Ca2TiCrO6 (I4/mmm) / PBE+U / volume 11.4 Å³ per atom
rhombohedral In$_{4}$C$_{2}$Ge (#160) / SCAN / density of states within about 0.2 eV of the Fermi level 0.271 states/eV per atom
tetragonal ordered Cd$_{0.5}$Zn$_{0.5}$SnO$_{2}$ (#99) / PBE+D3(BJ) / lattice constant a 3.991 Å / lattice constant c 16.25 Å / density 6.147 g/cm³ / mean distance to the nearest neighbour 2.173 Å / shortest distance from Cd to its first shell of neighbours 2.177 Å / longest distance from Cd to its first shell of neighbours 2.185 Å
PbS (P63mc) / HSE06 / calculated smallest direct gap 0.793 eV; vs experimental value: PbS (rocksalt, Fm-3m): smallest direct gap = 0.41 eV (300 K)
La2RuAlO6 (P4/mmm) / PBEsol / formation energy -2.76 eV per atom
orthorhombic La$_{2}$NCl$_{3}$ (#72), biaxially strained by +0.5% in the (001) plane / PBEsol / calculated band gap 3.33 eV
Sc2GaN3 (P-3m1), on the lattice of Sc2AlN3 / MS2 / calculated band gap 1.12 eV
trigonal YGaAl$_{2}$N$_{4}$ (#156), -2% uniaxial strain parallel to [0001] / PBE / lattice constant a 3.313 Å / lattice constant c 10.59 Å / density 4.432 g/cm³ / mean distance to the nearest neighbour 1.947 Å / shortest distance from Y to its first shell of neighbours 2.123 Å / longest distance from Y to its first shell of neighbours 2.324 Å
high quartz (SiO$_{2}$), biaxially strained by -2.4% in the (0001) plane / Tersoff (force field) / energy relative to the unstrained cell 5.298 meV/atom / mean in-plane stress, positive in tension -2.452 GPa
rhombohedral Ga$_{5}$AlP$_{2}$As$_{4}$ (#146) / PET-OMAD-S+D3(BJ) (machine-learned potential) / bulk modulus 75 GPa
In3As2Sb (Cm), Cm order with 50% unlike pairs / r2SCAN / density 5.557 g/cm³ / mean distance to the nearest neighbour 2.675 Å / lattice constant a 22.98 Å / lattice constant b 4.433 Å / lattice constant c 7.668 Å / β of the conventional cell 109.4 °
orthorhombic TiBi$_{2}$S$_{6}$ (#43) / r2SCAN (remark: doubtful: it includes the strain energy of another functional's geometry) / formation energy -0.48 eV per atom
tetragonal TaBiV$_{2}$O$_{10}$ (#75) / PBE (remark: doubtful: it includes the strain energy of another functional's geometry) / formation energy -1.97 eV per atom
cubic Ti$_{3}$Cu (#223), using the Ti$_{3}$Au cell parameters / PBEsol / calculated band gap 0.00 eV
trigonal LiCu$_{3}$Sn$_{2}$ (#164) / PET-MAD-S 1.6 (machine-learned potential) / bulk modulus 71 GPa
trigonal Ga$_{3}$PAs$_{2}$ (#156) / LDA / volume 21.4 Å³ per atom
Al3P2N, sheet / PBE / mean in-plane Young's modulus of the sheet 71.13 N/m
rhombohedral ordered Mg$_{0.5}$Hg$_{0.5}$S (#160), biaxially strained by -1.5% in the (0001) plane / PET-MAD-S 1.6 (machine-learned potential) (remark: without LO-TO splitting) / highest zone-center phonon 339 cm⁻¹
monoclinic Ag$_{2}$CuSn (#11), +0.5% uniaxial strain parallel to [001] / PBEsol / lattice constant a 4.872 Å / lattice constant b 4.564 Å / lattice constant c 6.041 Å / density 9.839 g/cm³ / mean distance to the nearest neighbour 2.739 Å / shortest distance from Cu to its first shell of neighbours 2.696 Å
monoclinic ordered GeSe$_{0.5}$Te$_{0.5}$ (#8), (010)-plane biaxial strain: +2%, cell clamped out of plane / LDA / energy relative to the unstrained cell 6.290 meV/atom / mean in-plane stress, positive in tension 1.992 GPa
RuFeIn2 (P4/mmm), at 6 GPa / PBE (remark: doubtful) / magnetic moment 0.50 μB per atom
tetragonal Ca$_{2}$RuTaO$_{6}$ (#123) / MACE-MPA-0 (machine-learned potential) / lowest optical phonon at the zone centre (negative if imaginary) -104.2 cm⁻¹
orthorhombic InB$_{3}$N$_{4}$ (#44) / PET-MAD-S 1.6 (machine-learned potential) (remark: doubtful: it includes the strain energy of another functional's geometry) / formation energy -0.20 eV per atom
orthorhombic SrTiO$_{3}$ (#38) / rev-vdW-DF2 / calculated band gap 1.91 eV; vs experimental value: SrTiO3 (Pm-3m): band gap = 3.2 eV (298 K)
monoclinic Ga$_{6}$P$_{2}$AsSb$_{3}$ (#6), biaxially strained by -2.4% in the (001) plane / PW91 / volume 24.9 Å³ per atom
rhombohedral ordered Ga$_{0.5}$Al$_{0.5}$As$_{0.5}$Sb$_{0.5}$ (#160), +2% uniaxial strain parallel to [0001] / PBEsol / mean transverse strain -0.385 %
tetragonal CoPdSi$_{4}$ (#123) / revTPSS (remark: doubtful: it includes the strain energy of another functional's geometry) / formation energy -0.41 eV per atom
CuInW2O8 (C2/c), -0.5% biaxial strain in the (001) plane / PET-OMAD-S (machine-learned potential) / volume 11.5 Å³ per atom; vs experimental value: unstrained CuInW2O8 (C2/c): volume = 11.68 Å³/atom (diffraction)
Mg2CaHgSe4 (R3m) / PBE / formation energy -1.08 eV per atom
monoclinic ordered Sn$_{0.375}$Ge$_{0.625}$ (#6), under 0.5 GPa / PBEsol / density of states within about 0.4 eV of the Fermi level 0.086 states/eV per atom
orthorhombic CSiO$_{4}$ (#20) / LDA / formation energy -2.08 eV per atom
trigonal TiMoN$_{2}$ (#164) / PET-MAD-S 1.6 (machine-learned potential) / lowest optical phonon at the zone centre (negative if imaginary) 201.6 cm⁻¹